First-principles data

We ran r2SCAN meta-GGA on Ag2MgSiS4 [Pmn21] (on the lattice of Ag2CdSiS4) and found that its hole effective mass m_h* harmonically averaged over directions is 1.077 m_0.
We ran DFT (PBEsol) on HgMg4Se2Te3 [R3m] and found that its hole effective mass m_h* harmonically averaged over directions is 0.229 m_0.
We ran DFT (PBEsol) on Au2Al2S3Te [C2] and found that its hole effective mass m_h* harmonically averaged over directions is 0.414 m_0.
When C11H13ClN2O [P-1] (+1.5% uniaxial strain along [100]) is calculated with HSE06+D3 (remark: doubtful), the hole effective mass m_h* harmonically averaged over directions is 5.655 m_0.
We ran DFT (PBEsol) on MgZnSn2O6 [R3] and found that its hole effective mass m_h* harmonically averaged over directions is 1.808 m_0.
We ran DFT (PBEsol) on Cd4GeSiO8 [P2/m] (+0.8% biaxial strain in the (010) plane) (remark: doubtful: two programs disagree under PBEsol) and found that its hole effective mass m_h* harmonically averaged over directions is 1.881 m_0.
We ran rev-vdW-DF2 on HfCl4 [P2/c] (-2% biaxial strain in the (001) plane) (remark: doubtful) and found that its hole effective mass m_h* harmonically averaged over directions is 1.602 m_0.
When Cd3Hg2ZnTe6 [Cm] is calculated with r2SCAN meta-GGA, the hole effective mass m_h* harmonically averaged over directions is 0.130 m_0.
When BeZn2SeTe2 [P3m1] is calculated with LMBJ, the hole effective mass m_h* harmonically averaged over directions is 0.353 m_0.
When 2H-GaAs (+1.5% biaxial strain in the (11-20) plane) is calculated with TASK, the hole effective mass m_h* harmonically averaged over directions is 0.167 m_0. As measured, unstrained GaAs (phase not stated) has a hole mass of 0.082 m_e (smallest effective mass).
We ran optB86b-vdW on WZ InP (+2.25% shear strain between [0001] and [1-100]) and found that its hole effective mass m_h* harmonically averaged over directions is 0.136 m_0. When InP (P63mc) is measured, the hole mass is 0.25 m_e (nanostructure, in the basal plane, magneto-photoluminescence up to 29 T).
We ran r2SCAN meta-GGA on Sc4SiO8 [C2/m] and found that its hole effective mass m_h* harmonically averaged over directions is 1.958 m_0.